{"compound": "CaH₁₂O₆Br₂", "space_group": "P321", "system": "uniaxial [0001] strain of +0.5%", "method": "LAK", "me* [mₑ]": 0.41}
{"compound": "InGa₂N₃", "space_group": "P3m1", "system": "uniaxial [1-100] strain of +2.4%", "method": "SCAN", "me* [mₑ]": 0.09}
{"compound": "pyrargyrite (Ag3SbS3)", "space_group": "R3c", "method": "r2SCAN", "me* [mₑ]": 0.42}
{"compound": "cubic CdS", "space_group": "F-43m", "system": "under biaxial strain of -3% in the (111) plane", "method": "RPBE+D3", "me* [mₑ]": 0.14, "measured": "unstrained CdS (P63mc): electron mass = 0.2 m_e (at Γ)"}
{"compound": "α-Ga2O3", "space_group": "R-3c", "method": "LDA", "me* [mₑ]": 0.25, "measured": "Ga2O3 (alpha (corundum, rhombohedral), R-3c): electron mass = 0.297 m_e (film, in the basal plane, infrared ellipsometry)"}
{"compound": "InGaS₂", "system": "two-dimensional crystal, using the InGaSe₂ cell parameters", "method": "PBE+SOC", "me* [mₑ]": 0.21}
{"compound": "Na₂TiO₃", "space_group": "C2/c", "method": "PBEsol", "me* [mₑ]": 2.57}
{"compound": "cubic BaTiO3", "space_group": "Pm-3m", "system": "-1.5% biaxial strain in the (001) plane", "method": "PBEsol", "me* [mₑ]": 0.55, "measured": "unstrained BaTiO3 (phase not stated): electron mass = 10 m_e (smallest effective mass, slightly oxygen-deficient)"}
{"compound": "In₄TeSeS₂", "system": "two-dimensional crystal, in-plane uniaxial ε = +2%, ⊥ shortest lattice translation, other dimensions kept constant", "method": "GLLB-SC", "me* [mₑ]": 0.23}
{"compound": "LaScS₃", "space_group": "Pnma", "method": "PBE", "me* [mₑ]": 0.68}
{"compound": "wurtzite MgTe", "method": "revPBE", "me* [mₑ]": 0.18}
{"compound": "MoSeTe", "space_group": "P-6m2", "method": "GLLB-SC", "me* [mₑ]": 0.68}